First-principles data

| formula | symmetry | system | theory | remark | result | experiment |
|---|---|---|---|---|---|---|
| tetragonal Mn3WTi2 | P4/mmm | - | DFT (r2SCAN) | - | DOS near EF (about ±0.4 eV) 0.525 states/eV per atom; spin polarisation of the electronic states near the Fermi level -44.37 %; largest single-site spin moment (m_max) 1.447 μ_B | - |
| orthorhombic TiSe5 | Cmcm | Bi on the Se site (Bi_Se) (3-fold site), Bi doping level: 3.33% | HSE06+D3(BJ) | - | computed HOMO-LUMO energy gap ΔEHL 0.000 eV | - |
| trigonal Fe4MoTa | P-3m1 | (10-10) surface plane, t_film = 12.1 Å | DFT (r2SCAN) | doubtful | magnetic moment 1.4 μ_B/atom | - |
| orthorhombic Zn3Ag4Zr2 | Fmmm | (001) surface plane, t_film = 13.4 Å | DFT (r2SCAN) | - | mean nearest-neighbor separation 2.703 Å; slab thickness between the outermost nuclei 11.40 Å; minimum interatomic distance 2.506 Å | - |
| FeBi2F8 | C2/m | - | WC | - | largest single-site spin moment (m_max) 3.518 μ_B | - |
| Ca2AuGe2 | C2/m | Ti substituting for Ca (11-fold site), 1 in 12 | BEEF-vdW | - | DOS near EF (about ±0.4 eV) 0.343 states/eV per atom | - |
| tetragonal VTi3C2N2 | P4/mmm | neutral vanadium-site vacancy (v_V), 32-atom simulation cell, with respect to the elemental phases | hybrid DFT (HSE06) | doubtful: it includes the strain energy of another functional's geometry | ΔEf 4.7 eV | - |
| monoclinic V2Se3 | C2/m | two-dimensional structure, 1L nanosheet | r2SCAN+D3(BJ) | - | computed band-gap energy 0.0 eV | - |
| zinc-blende BeS | F-43m | Bi on the Be site (Bi_Be), 1/16 substitution | DSH | - | computed largest gap near EF 2.465 eV; computed HOMO-LUMO energy gap ΔEHL 0.000 eV | undoped BeS (F-43m): band gap = 5.5 eV |
| triclinic In4NP2As | P1 | Fe on the In site (Fe_In) (site 3 of 4), 1/16 substitution | mBEEF | doubtful: it includes the strain energy of another functional's geometry | ΔE_sub 1.4 eV | - |
| tetragonal MoVO5 | P4/n | - | LDA+U | - | largest single-site spin moment (m_max) 0.989 μ_B | ordered moment = 0.41 μB (for V, 2 K, neutron powder diffraction) |
| trigonal Co5Rh3Ru4 | P3m1 | Pt on the Co site (Pt_Co) (site 5 of 5), Pt doping level: 20% | vdW-DF-cx | - | DOS near EF (about ±0.4 eV) 1.194 states/eV per atom; spin polarisation of the electronic states near the Fermi level -0.16 %; total magnetic moment per cell 5.635 μ_B; largest single-site spin moment (m_max) 1.672 μ_B | - |
| Cu4Ga3AlSe8 | P1 | - | DFT (r2SCAN) | - | cell length a 5.605 Å; b-axis lattice constant 6.813 Å; cell length c 10.45 Å | - |
| orthorhombic AlIn3P2As2 | Amm2 | Ge on the As site (Ge_As), 1/8 substitution | DFT (PBEsol) | - | ΔE_sub 1.4 eV | - |
| tetragonal Mn2Sr2OSe2F2 | I4/mmm | - | SOGGA | - | largest single-site spin moment (m_max) 4.152 μ_B | - |
| monoclinic Sb8Te3 | C2/m | - | r2SCAN-L | - | DOS near EF (about ±0.4 eV) 0.171 states/eV per atom | - |